{"formula": "SnZn2Cu4GeSe8", "sg": "No. 5", "case": "1.5 GPa", "xc": "r²SCAN", "volume [Å³ per atom]": 22.0}
{"formula": "C6H16O4P2", "sg": "No. 2", "case": "8 GPa", "xc": "HSE06+D3", "volume [Å³ per atom]": 6.8, "experiment": "C6H16O4P2 (P-1) at ambient pressure: volume 9.21 Å³/atom (294 K, diffraction)"}
{"formula": "AlGaPSb", "sg": "No. 115", "xc": "PET-OMAD-S (machine-learned potential)", "energy of formation [eV per atom]": -0.24}
{"formula": "CCl3F3Ge", "sg": "No. 12", "case": "ε = +3% along [100], all other strain components zero", "xc": "rVV10", "theoretical smallest direct gap [eV]": 4.112}